- CsK3Ag2Bi2 (space group Pm): DFT-PBE calculated bandgap energy 0.7 eV
- TiNbSi4 (space group F222), (110) surface, 4.1 Å film: DFT-r2SCAN surface formation energy 2.0 J/m2
- TlGaTe$_{2}$ (thallium gallium telluride) (space group #140), (101) face, t$_{film}$ = 7.9 Å: DFT-PBE E$_{vac}$ − E$_{CBM}$ 3.7 eV
- CoNiSi2 (space group Pmm2): DFT (LDA) (remark: doubtful: it includes the strain energy of another functional's geometry) E$_{f}$ -0.5 eV/atom
- Pt3Ga7 (space group Im-3m), Si substituting for Ga (4-fold site), 1 in 28: RPBE mean density of states in a window of roughly ±0.4 eV centred on E$_{F}$ 0.222 states/eV per atom
- Ga3NAs2 (space group Imm2): PET-MAD-S 1.6 (machine-learned potential) E$_{f}$ -0.3 eV/atom
- NiSi$_{2}$ (nickel disilicide), (111) film, ≈9-Å-thick layer: DFT (LDA) mean density of states in a window of roughly ±0.2 eV centred on E$_{F}$ 0.347 states/eV per atom
- delafossite AuAlO$_{2}$ (space group #166), neutral aluminum-on-gold antisite defect, supercell size: 28 atoms, reference: pure elements: PET-OMat-S (machine-learned potential) formation energy -1.7 eV
- Al$_{2}$SeS (space group #160), sheet, 1-layer-thick film: MS2 valence band maximum below the vacuum level 6.4 eV
- InGaN2 (space group P3m1), Hg substituting for In, 1 in 9: DFT-PBE (remark: doubtful: the moment doesn't fit the electron count, so bands are partly filled on this k-mesh) total spin magnetic moment of the cell 0.851 μ_B, largest on-site spin moment 0.127 μ_B
- ZrWS$_{3}$Se (space group #156): DFT-r2SCAN (remark: doubtful: the average over energy may be far from the value at the Fermi level itself, and can even change the other way) mean density of states in a window of roughly ±0.4 eV centred on E$_{F}$ 0.169 states/eV per atom
- Ga$_{2}$Al$_{3}$Sb$_{5}$ (space group #8), (010) face, t$_{film}$ = 4.4 Å: DFT-PBE valence band maximum below the vacuum level 5.0 eV
- titanium dioxide(B) (space group #12), (001) face, t$_{film}$ = 18.8 Å: PW91 (remark: doubtful: it includes the strain energy of another functional's geometry) surface formation energy 0.5 J/m2 [experimental value: TiO2 (rutile, P42/mnm): mean surface energy 2.2 J/m² (calorimetry)]
- MgAu$_{2}$TiGe$_{2}$ (space group #160): DFT-PBEsol c$_{33}$ 177.6 GPa, c$_{44}$ 35.66 GPa
- TiS (titanium monosulfide) (space group #194), (10-10) face, t$_{film}$ = 11.3 Å: DFT-r2SCAN mean density of states in a window of roughly ±0.2 eV centred on E$_{F}$ 0.825 states/eV per atom
- Mg$_{5}$CdO$_{6}$ (space group #12), (100) face, t$_{film}$ = 4.6 Å: DFT-r2SCAN (remark: doubtful: it includes the strain energy of another functional's geometry) surface formation energy 2.6 J/m2
- NbSiC$_{2}$ (space group #156), tungsten dopant on a niobium site (site 1 of 2), 1 out of 8: LAK (remark: doubtful: it includes the strain energy of another functional's geometry) substitutional energy 0.7 eV
- CoNiSi$_{4}$ (space group #166): DFT (LDA) a 3.751 Å, unit cell dimension c 18.40 Å
- rhombohedral cadmium titanate, (10-11) face, t$_{film}$ = 13.0 Å: DFT-PBEsol calculated bandgap energy 2.7 eV [experimental value: CdTiO3 (R-3): band gap 4.0 eV (film, 151.04 nm, UV-Vis transmission)]
- ScInN2 (space group P3m1), neutral Sc-on-In antisite, 36-atom cell: DFT-PBEsol average outward relaxation of the first-neighbor shell around the defect -0.064 Å, maximum host-atom displacement 0.122 Å
- Sn3Si (space group P-4m2): DFT-PBE volume 32 Å³/atom
- W2Mo (space group P-3m1), neutral W-on-Mo antisite, 27-atom cell: DFT-PBEsol mean density of states in a window of roughly ±0.4 eV centred on E$_{F}$ 0.516 states/eV per atom
- L12 TiPt3 (space group Pm-3m), (111) surface, 6.8 Å film: DFT-PBE mean density of states in a window of roughly ±0.2 eV centred on E$_{F}$ 0.658 states/eV per atom
- PtPdSi$_{2}$ (space group #31), germanium dopant on a silicon site (site 1 of 2), 1 out of 16: PET-MAD-S 1.6 (machine-learned potential) substitutional energy 0.3 eV